We ran optB88-vdW on 2H-AlCuO$_{2}$ (remark: without LO-TO splitting) and found that its highest zone-center phonon is 825 cm-1. In experiments on AlCuO2 (delafossite, R-3m), the highest zone-centre phonon is 767 cm⁻¹ (powder, Raman spectroscopy).

When monoclinic Ge$_{2}$PdSi$_{2}$Ti$_{3}$ (Pm, no. 6) is calculated with MACE-MPA-0 (machine-learned potential), the shear modulus (Hill average) is 33.87 GPa, the Young's modulus (Hill average) is 91.61 GPa, the Poisson's ratio (Hill average) is 0.352, the longitudinal speed of sound in a polycrystal is 5.067 km/s, the transverse speed of sound in a polycrystal is 2.418 km/s and the elastic Debye temperature is 320.1 K.

We ran PET-OMAD-S (machine-learned potential) on cubic ordered Al$_{0.75}$In$_{0.25}$P (P$\bar{4}$3m, no. 215) (+1% axial strain in the [001] direction) and found that its energy relative to the unstrained cell is 0.483 meV/atom and its uniaxial stress, positive in tension is 0.708 GPa.

We ran DFT (PBEsol) on monoclinic ordered TaW$_{0.25}$Mo$_{0.75}$N$_{2}$ (C2/m, no. 12) (+1.5% equibiaxial strain in (010)) and found that its density of states within about 0.4 eV of the Fermi level is 0.415 states/eV per atom, its energy relative to the unstrained cell is 9.819 meV/atom and its mean in-plane stress, positive in tension is 10.08 GPa.